DFT results

HSE06 gives VLa3O6 [Cmc2_1] a calculated least direct gap of 2.59 eV, a density of 5.88 g/cm³ and an energy above competing phases of 55 meV/atom.

HSE06 gives WHgO4 [C2/c] a calculated least direct gap of 4.08 eV and a calculated band gap with spin-orbit coupling of 3.70 eV.

HSE06 predicts that Be2GeSiN4 [Pc] has a calculated least direct gap of 6.09 eV and a calculated band gap with spin-orbit coupling of 6.05 eV.

HSE06 predicts that Ca3NCl3 [P2_1/m] has a calculated least direct gap of 3.76 eV.

HSE06 gives In2MgTe4 [I-4] a calculated least direct gap of 2.02 eV and a calculated band gap with spin-orbit coupling of 1.71 eV.

HSE06 predicts that Sm2BaS4 [Pnma] (remark: 4f levels left out) has a calculated least direct gap of 2.55 eV and a calculated band gap with spin-orbit coupling of 2.53 eV.

HSE06 gives TlGe3SbTe5 [R3m] a calculated least direct gap of 0.74 eV.

HSE06+D3 gives HfPbS3 [Pnma] a calculated least direct gap of 1.82 eV, a calculated band gap with spin-orbit coupling of 1.62 eV, a density of 7.15 g/cm³ and an energy above competing phases of -23 meV/atom. In the lab, it shows a density of 6.84 g/cm³ (orthorhombic, X-ray density).

HSE06 predicts that PdNa2S2 [Cmc2_1] has a calculated least direct gap of 2.61 eV and a calculated band gap with spin-orbit coupling of 2.04 eV.

HSE06 predicts that La3InO6 [Cmc21] has a calculated least direct gap of 4.42 eV.

HSE06 predicts that AlAg4F7 [C2/m] has a calculated least direct gap of 2.37 eV and a calculated band gap with spin-orbit coupling of 2.27 eV.

HSE06 gives Nd2O3 [P-3m1] (remark: 4f levels left out) a calculated least direct gap of 5.66 eV and a calculated band gap with spin-orbit coupling of 5.25 eV. Experimentally, it has a band gap of 4.4 eV (optical measurement). Experimentally, Nd2O3 (C-form, Ia-3) has an optical gap of 4.0 eV (film, 298 K, UV absorption edge).